Computed values

At the PET-OMat-S (machine-learned potential) level, AlWMo (I4mm, No. 107) (remark: without LO-TO splitting) shows a highest optical phonon frequency at Γ of 327 1/cm.
According to LDA, CsCl-type TiCu (remark: doubtful) has a DOS within ~0.2 eV of EF of 1.337 states/eV per atom and a spin polarization P close to the Fermi level of 0.68 %.
At the PET-OMat-S (machine-learned potential) level, HfTi5N6 (P2/m, No. 10) shows a B0 of 263 GPa.
At the PBE level, VTaO4 (Cmc21) (at 5 GPa) shows a largest single-site spin moment (m_max) of 2.117 μ_B.
According to PBEsol+SOC, TaSnPtS6 (P3m1, No. 156) (uniaxial [1-100] strain of -3%, laterally clamped) has a DOS within ~0.2 eV of EF of 0.218 states/eV per atom.
At the PBEsol level, BaPbTi2O6 (Amm2, No. 38) (at p = 6 GPa) shows an atomic volume of 12 Å3/atom.
According to MACE-MPA-0 (machine-learned potential), TiSnAs2S2 (Imm2, No. 44) (remark: without LO-TO splitting) has a highest optical phonon frequency at Γ of 289 1/cm.
According to PBEsol, GaAlN2 (P3m1) (P3m1 order with 50% unlike pairs) has an atomic volume of 11 Å3/atom.
According to PBE, SiC (carborundum) (P3m1, No. 156) has a unit cell dimension a of 2.988 angstrom, a c of 16.61 angstrom, a D_calc of 3.109 g/cm³, a mean distance to the closest neighbouring atom of 1.847 angstrom and a minimum Si–neighbor distance d_min of 1.839 angstrom. In the lab, SiC (6H + 15R) shows a density of 3.22 g/cm³ (ceramic, hot-pressed, Archimedes water immersion).
At the PBE level, Er3Hf6Mo4Ni (P63/mmc, No. 194) shows a unit cell dimension a of 9.010 angstrom and a c of 8.308 angstrom.
At the PBE level, cubic PbVO3 (Pm-3m) (no spin) shows an atomic volume of 12 Å3/atom. Measurements on PbVO3 (P4mm) find a volume of 13.49 Å³/atom (293 K, diffraction).
At the PBEsol level, GeSi3C3Sn (C2, No. 5) ((001)-plane biaxial strain: +1.5%) shows a calculated direct band gap of 0.419 eV.
At the LDA level, a sheet of VTaAs2Br2 (remark: doubtful) shows a work function Φ of 4.2 eV.
At the PBE level, Fe2PtNi9 (P4/mmm) shows an atomic volume of 11 Å3/atom.
According to SevenNet-l3i5+D3(BJ) (machine-learned potential), LaOBiS2 (P4/nmm, No. 129) has an atomic volume of 22 Å3/atom.
At the AM05 level, delafossite copper(I) gallium oxide shows a B0 of 162 GPa. In the lab, CuGaO2 (R-3m) shows a bulk modulus of 202 GPa (delafossite, powder).